{"compound": "LiSrCuSnSe4", "space_group": "I-4", "method": "r²SCAN", "r2SCAN high-frequency relative permittivity": 7.08}
{"compound": "Cs4Cu3AuTe14Se2", "space_group": "P1", "method": "r²SCAN", "r2SCAN high-frequency relative permittivity": 10.60}
{"compound": "TiO2", "space_group": "Pnma", "method": "r²SCAN", "r2SCAN high-frequency relative permittivity": 4.02, "experimental value": "TiO2 (rutile, P42/mnm): electronic permittivity = 7.37 (weighted mean over directions)"}
{"compound": "CaIrO3-type MgGeO3", "method": "r²SCAN", "r2SCAN high-frequency relative permittivity": 3.65}
{"compound": "KGa2Te6Cl9", "space_group": "P1", "method": "r²SCAN", "r2SCAN high-frequency relative permittivity": 4.09}
{"compound": "K2O", "space_group": "P63/mmc", "method": "r²SCAN", "r2SCAN high-frequency relative permittivity": 3.09}
{"compound": "zinc-blende MgSe", "space_group": "F-43m", "method": "r²SCAN", "r2SCAN high-frequency relative permittivity": 4.24, "experimental value": "MgSe (rock-salt, Fm-3m): electronic permittivity = 5.95"}
{"compound": "akimotoite (MgSiO3)", "method": "r²SCAN", "r2SCAN high-frequency relative permittivity": 3.00, "experimental value": "MgSiO3 (Pbca): electronic permittivity = 2.69 (along b, 60 K, polarised infrared reflectance)"}
{"compound": "ScIn(BO3)2", "space_group": "R-3", "method": "r²SCAN", "r2SCAN high-frequency relative permittivity": 3.54}
{"compound": "BaW2O7", "space_group": "C2/c", "method": "r²SCAN", "r2SCAN high-frequency relative permittivity": 4.53}
{"compound": "NaNbO3", "space_group": "I4/m", "method": "r²SCAN", "r2SCAN high-frequency relative permittivity": 3.03}
{"compound": "Bi2O3", "space_group": "R3", "method": "r²SCAN", "r2SCAN high-frequency relative permittivity": 4.86}